DFT results

Calculations on Sr2RhOsO6 in I4/m, No. 87 with r2SCAN yield a formation energy from the elements of -1.97 eV per atom.
Calculations on Na7Sb6S13 in P-1 with r²SCAN+rVV10 yield an atomic volume of 22.6 A^3/atom.
Calculations on LuNiP in F-43m with r2SCAN yield an atomic volume of 16.5 A^3/atom.
Calculations on RbPdAuCl4 in Imma, No. 74 with r2SCAN yield an atomic volume of 29.3 A^3/atom.
With r²SCAN+D4, we obtain for (NS2F2)(AsF6) in P21/m, No. 11 a crystallographic density Dx of 2.78 g/cm3 and a decomposition energy (negative if stable) of 82 meV/atom.
With r2SCAN, we obtain for Mn4FeCl10 in Pnnm, No. 58 a crystallographic density Dx of 3.20 g/cm3, a decomposition energy (negative if stable) of 11 meV/atom and a cohesive energy of 3.54 eV per atom.
Calculations on Na2Ti3Br8 in R3m, No. 160 with r²SCAN+rVV10 yield an atomic volume of 26.2 A^3/atom.
Calculations on Bi4NiCoO8 in P4cc, No. 103 with r²SCAN+U yield a maximum on-site magnetic moment of 2.51 μ_B, a Js of 0.00 T and a min(E_non-FM) − EFM of -1 meV per magnetic atom.
Calculations on Ba2YbCl6 in P-3m1, No. 164 with the Hubbard-I limit (on PBEsol, with multiplets scaled to measurement) yield a f-ion valence in the Hubbard-I approximation of 2.
With HSE06, we obtain for YF3 in P63/m, No. 176 a calculated band gap of 10.43 eV.
Calculations on NH4SiCl3 in R3c, No. 161 with r²SCAN+D4 yield an atomic volume of 16.5 A^3/atom.
With PBE linear response, we obtain for Mn2Ni5Pd in I4/mmm, No. 139 (transition: Curie) a paramagnetic Curie temperature θp from linear-response theory of 880 K.
With r2SCAN, we obtain for Ba2ZnO2Cl2 in I4/mmm, No. 139 a K0 of 57 GPa.
Calculations on CaLuAlO4 in Pc with r2SCAN yield a magnetic moment of 0.00 μ_B/atom.
Calculations on Li2ScCu2Al in P4mm, No. 99 with PBE yield a magnetic moment of 0.00 μ_B/atom.
Calculations on Pt2ZrS6 in P-31m with r²SCAN+rVV10 yield a crystallographic density Dx of 5.88 g/cm3, a decomposition energy (negative if stable) of 104 meV/atom and a cohesive energy of 4.87 eV per atom.